Computed values

Within r2SCAN+D3, rock-salt ClRb (Fm-3m) is found to have a volume per atom of 35 A^3/atom. Experimentally, it has a volume of 35.63 Å³/atom (diffraction).
Within DFT-r2SCAN, rock-salt BrRb (Fm-3m) (structure from r2SCAN with the rVV10 vdW correction) is found to have an ε∞ of 2.45. As measured, BrRb (Fm-3m) has an electronic permittivity of 2.33.
monoclinic GeP (C2/m) (on the r2SCAN+rVV10 structure) was studied in QSGW with the vertex, where its calculated band-gap energy equals 1.2 eV. Experiment gives it a band gap of 0.9 eV.
Within SCAN, rutile GeO₂ is found to have a unit-cell parameter a of 4.416 angstrom and a c-axis lattice parameter of 2.875 angstrom. Measurements on GeO2 (P42/mnm) find a = 4.396 Å (298 K, X-ray powder diffraction).
orthorhombic Br₃CsPb was studied in r2SCANh, where its c33 equals 20.4 GPa, its c44 equals 5.9 GPa and its c66 equals 7.0 GPa.
CoBr2 (P-3m1) was studied in DFT-HSE06 (remark: of the electrons alone, at long wavelengths), where its refractive index equals 1.86 and its linear birefringence equals 0.321.
rynersonite (CaO₆Ta₂) was studied in DFT-HSE06, where its heat of formation equals -3.1 eV/atom.
Within DFT-r2SCAN, cubic BaF₂ (geometry optimized at the r²SCAN-D4 level) is found to have an ε∞ of 2.28. As measured, it has an electronic permittivity of 2.16.
GeIn₂Li₂Se₆ (Cc) (structure from r2SCAN with the rVV10 vdW correction) was studied in G₀W₀@HSE06, where its calculated band-gap energy equals 2.9 eV. When it is measured, the band gap is 2.3 eV (powder).
Se₅Th₂ (Pbcn) was studied in DFT-r2SCAN, where its E_coh equals 5.28 eV/atom.
Within BLYP, α-WB (I41/amd) is found to have a volume per atom of 11 A^3/atom. When WB (I41/amd) is measured, the volume is 10.27 Å³/atom (diffraction).
CoGa₃ (P4₂/mnm) was studied in DFT-PBE, where its unit-cell parameter a equals 6.261 angstrom and its c-axis lattice parameter equals 6.483 angstrom. When CoGa3 (P42/mnm) is measured, a = 6.23, c = 6.431 Å.
AlB2-type B₂Cr was studied in B3LYP, where its c33 equals 376 GPa, its c44 equals 139 GPa and its c66 equals 256 GPa. In the lab, B2Cr (P6/mmm) shows a C33 of 343.3 GPa (single crystal, 300 K, rectangular parallelepiped resonance), a C44 of 143.1 GPa (single crystal, 300 K, rectangular parallelepiped resonance) and a C66 of 233.2 GPa (single crystal, 300 K, rectangular parallelepiped resonance).
Within PBE+D3, B₄W (P6₃/mmc) is found to have a unit-cell parameter a of 2.929 angstrom and a c-axis lattice parameter of 10.946 angstrom.
Within DFT-PBE, schreibersite (Fe₃P) is found to have a total magnetic moment per atom of 1.4 μB per atom. As measured, it has a saturation moment per atom of 1.38 μB.
B₁₁Li₆O₂₂Rb₅ (C2) was studied in r2SCANh, where its heat of formation equals -2.5 eV/atom.
I₄Si (Pa-3) was studied in B3LYP (remark: it relaxed far from the starting structure), where its heat of formation equals -0.5 eV/atom. When it is measured, the formation enthalpy is -189.5 kJ/mol (298 K).
Within vdW-DF3-opt2, CdSe₄SnTl₂ (I-42m) is found to have a calculated band-gap energy of 0.6 eV. Experiment gives it a band gap of 1.32 eV (300 K, optical absorption).
Within optB86b-vdW, 1T-S₂Sn is found to have a bulk elastic modulus of 34 GPa. As measured, it has a bulk modulus of 29 GPa (berndtite, single crystal, isothermal, linear P-V fit to 5 GPa, static compression).
Within r2SCAN+D3, rock-salt BaSe is found to have a TO(Γ) frequency of 110 cm-1. In the lab, it shows a zone-centre TO phonon of 100 cm⁻¹.
full-Heusler GaMn₂V was studied in MACE-MPA-0 (a learned potential that was trained on PBE), at its own relaxed structure and not DFT's, where its volume per atom equals 13 A^3/atom. In experiments on it, the volume is 14.15 Å³/atom (diffraction).
Within HSEsol, O₆SrTa₂ (Pnma) is found to have a calculated band-gap energy of 4.8 eV. Experimentally, it has a band gap of 4.4 eV (powder, diffuse-reflection absorption spectroscopy).
Ni₃S₂ (R32) was studied in optB86b-vdW, where its spin moment of nickel equals 0.00 Bohr magnetons.
Within DFT-PBEsol, double perovskite AgBr₆Cs₂Tl is found to have a heat of formation of -1.0 eV/atom.